Computed values

Compound	Symmetry	System	Theory	Volume per atom [A^3/atom]	measured
ordered SrPb2Sb1.5As0.5	Cm	-	PET-OMAD-S (machine-learned potential)	32.8	-
InAsO2	R-3m	-	HSE06 hybrid DFT	14.4	-
LiLa2CuO2Te2	P-4m2	-	GGA-PBEsol	20.1	-
Ga2BNAs2	Cm	-	r2SCAN+D3(BJ)-ATM	15.6	-
CaMnSi2O6	R-3	ε_[11-20] = -1%, uniaxial	SevenNet-l3i5 (machine-learned potential)	13.2	unstrained CaMnSi2O6 (C2/c): volume 11.65 Å³/atom (diffraction)
ordered Mg0.25Cd0.25Hg0.5Te	P3m1	-	r2SCAN-L	35.4	-
Zr2S	P6_3/mmc	ε_[0001] = -1.5%, uniaxial	OFR2	19.9	-
CsBaCl3	P4/mbm	-	r2SCAN meta-GGA	40.2	-
La3HF2Cl6	Cm	-	rVV10	23.6	-
LaPt2Zn3	P6/mmm	-	r2SCAN meta-GGA	18.1	-
Sb2Se2Te	R3m	-	rVV10	30.1	volume 28.79 Å³/atom (diffraction)
LaRuNAs	P4/nmm	-	BEEF-vdW	17.7	-
RbKSe	Pnma	-	GGA-PBEsol	35.1	-
K2BrClF2	I4mm	-	HSE06 hybrid DFT	24.0	-
BI3	P6_3/m	P = 6 GPa	r2SCAN+D3(BJ)	28.7	BI3 (P63/m) at ambient pressure: volume 38.96 Å³/atom (diffraction)
Cs3Ag2I	P4/mmm	-	AM05	45.1	-